DFT results

Within mBEEF, NbRuSi [P-62m] is found to have an average volume per atom of 14 Å³ per atom.

Au2YMg [P63/mmc] was studied in HSE06, where its average volume per atom equals 21 Å³ per atom.

Within r²SCAN+D3(BJ), simple cubic arsenic (remark: doubtful) is found to have an average volume per atom of 19 Å³ per atom. In experiments on As (R-3m), the volume is 21.52 Å³/atom (299 K, diffraction).

Within r²SCAN+rVV10, C12H12Br4CuN2 [P-1] is found to have an average volume per atom of 12 Å³ per atom. Measurements on C12H12Br4CuN2 (P-1) find a volume of 12.62 Å³/atom (120 K, diffraction).

Within r2SCAN, Fe5Ge2 [C2/m] (no spin) is found to have an average volume per atom of 11 Å³ per atom.

α-PbO2-type germanium oxide (biaxially strained by -1% in the (010) plane) was studied in PBEsol, where its average volume per atom equals 9 Å³ per atom. In the lab, unstrained GeO2 (P42/mnm) shows a volume of 9.22 Å³/atom (diffraction).

Within PET-OMat-S (machine-learned potential), Ni4PdTi [F-43m] is found to have an average volume per atom of 12 Å³ per atom.

NaF5 [I41/amd] (at 20 gigapascals) was studied in r2SCAN, where its average volume per atom equals 10 Å³ per atom.

Within PBEsol, Ca4SSe3 [Cmmm] is found to have an average volume per atom of 25 Å³ per atom.

Within r2SCAN, Tl2SrSe2O8 [R-3m] is found to have an average volume per atom of 16 Å³ per atom.

La2Cr2CSi2 [I4/mmm] was studied in LDA, where its average volume per atom equals 17 Å³ per atom.

Within PET-OMat-S (machine-learned potential), MgAuY2 [Fm-3m] (biaxially strained by -1% in the (111) plane) is found to have an average volume per atom of 25 Å³ per atom.

V2Nb5 [I4/mmm] was studied in SevenNet-l3i5 (machine-learned potential), where its average volume per atom equals 17 Å³ per atom.

Within r2SCAN, NiPtBa4 [C2/m] is found to have an average volume per atom of 45 Å³ per atom.

SnTi2PbO6 [Fm-3m] (at 2 gigapascals) was studied in r2SCAN, where its average volume per atom equals 12 Å³ per atom.

Within r²SCAN+rVV10, MoWSn2Te8 [P3m1] is found to have an average volume per atom of 28 Å³ per atom.